K3Na3Sc2In4O12 (P-3m1) by HSE06 => theoretical bandgap 3.84 eV
half-Heusler TaFeSb by DD-r2SCANH with spin-orbit coupling => theoretical bandgap 1.31 eV [experimental value: band gap 0.53 eV (room-temperature FTIR reflectance)]